Simulation summary

compound & space group & system & method & remark & result & experiment \\
\hline
CmPt$_2$ & No. 227 & +0.5% uniaxial strain along [111] & DFT-PBEsol & - & lattice constant a 7.635 Å; density 19.02 g/cm³; mean distance to the nearest neighbour 2.851 Å; shortest distance from Pt to its first shell of neighbours 2.694 Å; longest distance from Pt to its first shell of neighbours 2.705 Å; mean transverse strain -0.131 % & - \\
Sr2RuS4 & I4/mmm & at 2 GPa & DFT-r2SCAN & - & lattice constant a 4.510 Å; lattice constant c 15.29 Å; density 4.320 g/cm³; mean distance to the nearest neighbour 2.513 Å; shortest distance from Ru to its first shell of neighbours 2.255 Å; longest distance from Ru to its first shell of neighbours 2.519 Å & - \\
TlFeSe$_2$ & No. 12 & -1% uniaxial strain along [010] & DFT-r2SCAN & not the ground state; doubtful & lattice constant a 12.04 Å; lattice constant b 5.201 Å; lattice constant c 7.080 Å; density 7.104 g/cm³; mean distance to the nearest neighbour 2.463 Å; shortest distance from Tl to its first shell of neighbours 3.137 Å & TlFeSe2 (C2/m): a = 11.968, b = 5.48, c = 7.095 Å (powder X-ray diffraction, on the paper's own axes) \\
FeCo$_3$Pd$_3$ & No. 44 & - & DFT-PBEsol & - & lattice constant a 2.640 Å; lattice constant b 3.541 Å; lattice constant c 18.71 Å; density 10.48 g/cm³; mean distance to the nearest neighbour 2.487 Å; shortest distance from Co to its first shell of neighbours 2.350 Å & - \\
2H-niobium disulfide & - & +1.5% biaxial strain in the (0001) plane & r²SCAN+D3(BJ) & - & lattice constant a 3.381 Å; lattice constant c 11.85 Å; density 4.448 g/cm³; mean distance to the nearest neighbour 2.482 Å; shortest distance from S to its first shell of neighbours 2.482 Å; longest distance from S to its first shell of neighbours 2.482 Å & unstrained NbS2 (P63/mmc): a = 3.33, c = 11.95 Å (X-ray diffraction); unstrained NbS2 (hexagonal, P63/mmc): density = 4.41 g/cm³ \\
HfTi2VO8 & C222 & -0.8% biaxial strain in the (100) plane & DFT-r2SCAN & - & lattice constant a 5.474 Å; lattice constant b 9.622 Å; lattice constant c 5.384 Å; density 5.306 g/cm³; mean distance to the nearest neighbour 1.944 Å; shortest distance from V to its first shell of neighbours 1.914 Å & - \\
Ni$_8$Ag & No. 139 & - & DFT-PBEsol & - & lattice constant a 7.525 Å; lattice constant c 3.519 Å; density 9.623 g/cm³; mean distance to the nearest neighbour 2.412 Å & - \\
ordered Mg$_{0.25}$Zn$_{0.25}$Hg$_{0.5}$Te & No. 121 & - & DFT-HSE06 & - & lattice constant a 6.450 Å; lattice constant c 12.79 Å; density 6.250 g/cm³; mean distance to the nearest neighbour 2.730 Å; shortest distance from Zn to its first shell of neighbours 2.673 Å; longest distance from Zn to its first shell of neighbours 2.673 Å & - \\
La2CoAuC & P4/mmm & - & DFT-r2SCAN & - & lattice constant a 5.370 Å; lattice constant c 3.631 Å; density 8.655 g/cm³; mean distance to the nearest neighbour 2.448 Å & - \\
fergusonite lutetium niobate & - & - & DFT-r2SCAN & - & lattice constant a 7.018 Å; lattice constant b 10.85 Å; lattice constant c 5.058 Å; density 7.712 g/cm³; mean distance to the nearest neighbour 1.947 Å; β of the conventional cell 132.1 ° & a = 6.981, b = 10.827, c = 5.041 Å (single crystal, single-crystal X-ray diffraction, on the paper's own axes) \\
Ba$_3$SrTaNbO$_9$ & No. 156 & +1% biaxial strain in the (0001) plane & DFT-HSE06 & - & lattice constant a 5.997 Å; lattice constant c 7.579 Å; density 6.453 g/cm³; mean distance to the nearest neighbour 2.167 Å; shortest distance from Ba to its first shell of neighbours 2.841 Å; longest distance from Ba to its first shell of neighbours 3.001 Å & - \\
Y$_2$NiGe$_3$ & No. 191 & +1.5% biaxial strain in the (11-20) plane & DFT-r2SCAN & - & lattice constant a 8.231 Å; lattice constant c 4.141 Å; density 6.283 g/cm³; mean distance to the nearest neighbour 2.549 Å; shortest distance from Y to its first shell of neighbours 3.093 Å; longest distance from Y to its first shell of neighbours 3.239 Å & - \\
SnSi4C & Imm2 & - & DFT-r2SCAN & - & lattice constant a 3.667 Å; lattice constant b 3.778 Å; lattice constant c 16.04 Å; density 3.633 g/cm³; mean distance to the nearest neighbour 2.220 Å; shortest distance from Si to its first shell of neighbours 2.060 Å & - \\
SnGe4Si7 & Cm & -1% biaxial strain in the (010) plane & DFT-PBEsol & - & lattice constant a 14.53 Å; lattice constant b 3.961 Å; lattice constant c 9.353 Å; density 3.889 g/cm³; mean distance to the nearest neighbour 2.382 Å; shortest distance from Si to its first shell of neighbours 2.322 Å & - \\
ordered Cu$_2$Al$_{0.5}$In$_{0.5}$S$_3$ & No. 8 & - & DFT-r2SCAN & - & lattice constant a 6.520 Å; lattice constant b 11.36 Å; lattice constant c 6.525 Å; density 4.296 g/cm³; mean distance to the nearest neighbour 2.278 Å; β of the conventional cell 109.8 ° & - \\
PbCd$_2$SnSe$_4$ & No. 47 & - & DFT-r2SCAN & - & lattice constant a 4.161 Å; lattice constant b 5.887 Å; lattice constant c 8.372 Å; density 7.017 g/cm³; mean distance to the nearest neighbour 2.929 Å & - \\
KNa$_2$Pb$_2$Cl$_8$ & No. 2 & - & DFT-r2SCAN & - & lattice constant a 7.903 Å; lattice constant b 7.936 Å; lattice constant c 8.001 Å; density 3.281 g/cm³; mean distance to the nearest neighbour 2.783 Å & - \\
Mn$_4$Si$_7$ & No. 116 & - & DFT-r2SCAN & - & lattice constant a 5.456 Å; lattice constant c 17.15 Å; density 5.417 g/cm³; mean distance to the nearest neighbour 2.291 Å; shortest distance from Si to its first shell of neighbours 2.270 Å; longest distance from Si to its first shell of neighbours 2.875 Å & a = 5.525, c = 17.489 Å (tetragonal, polycrystal, X-ray diffraction), density = 5.186 g/cm³ (tetragonal Mn4Si7 type) \\
B20 chromium monogermanide & No. 198 & - & DFT-PBEsol & - & lattice constant a 4.700 Å; density 7.971 g/cm³; mean distance to the nearest neighbour 2.379 Å & a = 4.78 Å (FeSi type) \\
Fe5Sn & P-3m1 & -3% biaxial strain in the (0001) plane & DFT-PBEsol & - & lattice constant a 3.962 Å; lattice constant c 5.291 Å; density 9.185 g/cm³; mean distance to the nearest neighbour 2.420 Å; shortest distance from Fe to its first shell of neighbours 2.382 Å; longest distance from Fe to its first shell of neighbours 2.903 Å & - \\
Ga$_2$Al$_4$N$_3$As$_3$ & No. 8 & -1% uniaxial strain along [010] & DFT-r2SCAN & - & lattice constant a 18.70 Å; lattice constant b 3.498 Å; lattice constant c 6.195 Å; density 4.463 g/cm³; mean distance to the nearest neighbour 2.060 Å; shortest distance from As to its first shell of neighbours 2.306 Å & - \\
cobalt metastannate & No. 148 & -2% uniaxial strain along [0001] & DFT-HSE06 & - & lattice constant a 5.317 Å; lattice constant c 13.81 Å; density 6.650 g/cm³; mean distance to the nearest neighbour 2.033 Å; shortest distance from Co to its first shell of neighbours 2.054 Å; longest distance from Co to its first shell of neighbours 2.230 Å & - \\
Y$_3$Ir & No. 63 & at 4 GPa & DFT-r2SCAN & - & lattice constant a 3.859 Å; lattice constant b 11.88 Å; lattice constant c 8.918 Å; density 7.455 g/cm³; mean distance to the nearest neighbour 2.852 Å; shortest distance from Y to its first shell of neighbours 2.830 Å & - \\
MgSnP2O8 & C2/m & +0.5% biaxial strain in the (010) plane & DFT-r2SCAN & - & lattice constant a 7.948 Å; lattice constant b 5.249 Å; lattice constant c 6.572 Å; density 4.034 g/cm³; mean distance to the nearest neighbour 1.604 Å; shortest distance from Mg to its first shell of neighbours 1.960 Å & - \\
C$_6$H$_4$N$_2$O$_4$ & No. 14 & - & HSE06+D3 & doubtful: the cell may not be fully relaxed & lattice constant a 5.580 Å; lattice constant c 12.13 Å; β of the conventional cell 115.1 ° & a = 5.684 Å (single crystal, single-crystal diffraction, on the paper's own axes) \\
Ba2PtCuSb2 & P-6m2 & - & DFT-r2SCAN & - & lattice constant a 4.570 Å; lattice constant c 9.836 Å; density 7.252 g/cm³; mean distance to the nearest neighbour 2.954 Å; shortest distance from Cu to its first shell of neighbours 2.638 Å; longest distance from Cu to its first shell of neighbours 2.638 Å & - \\
ilmenite magnesium metastannate & - & - & DFT-PBEsol & - & lattice constant a 5.279 Å; lattice constant c 14.10 Å; density 5.593 g/cm³; mean distance to the nearest neighbour 2.045 Å & a = 5.25, c = 14.09 Å (ilmenite, X-ray diffraction) \\
YAu$_4$Ag$_2$ & No. 139 & - & DFT-r2SCAN & - & lattice constant a 7.113 Å; lattice constant c 5.360 Å; density 13.38 g/cm³; mean distance to the nearest neighbour 2.806 Å; shortest distance from Au to its first shell of neighbours 2.810 Å; longest distance from Au to its first shell of neighbours 3.337 Å & - \\
TiV3C3 & R3m & - & DFT-r2SCAN & - & lattice constant a 2.970 Å; lattice constant c 28.12 Å; density 5.488 g/cm³; mean distance to the nearest neighbour 2.039 Å; shortest distance from V to its first shell of neighbours 1.974 Å; longest distance from V to its first shell of neighbours 2.133 Å & - \\
ordered Al$_2$Se$_2$Te$_{0.5}$S$_{0.5}$ & No. 25 & - & DFT-r2SCAN & - & lattice constant a 7.136 Å; lattice constant b 7.139 Å; lattice constant c 11.01 Å; density 3.454 g/cm³; mean distance to the nearest neighbour 2.369 Å; shortest distance from Al to its first shell of neighbours 2.220 Å & - \\
Pt$_3$Ni$_3$Zn$_2$ & No. 47 & - & DFT-r2SCAN & - & lattice constant a 3.815 Å; lattice constant b 3.863 Å; lattice constant c 7.094 Å; density 14.17 g/cm³; mean distance to the nearest neighbour 2.589 Å & - \\
MgAg$_2$SiSSe$_3$ & No. 8 & - & DFT-HSE06 & - & lattice constant a 8.002 Å; lattice constant b 8.105 Å; lattice constant c 7.202 Å; density 4.576 g/cm³; mean distance to the nearest neighbour 2.340 Å; β of the conventional cell 123.4 ° & - \\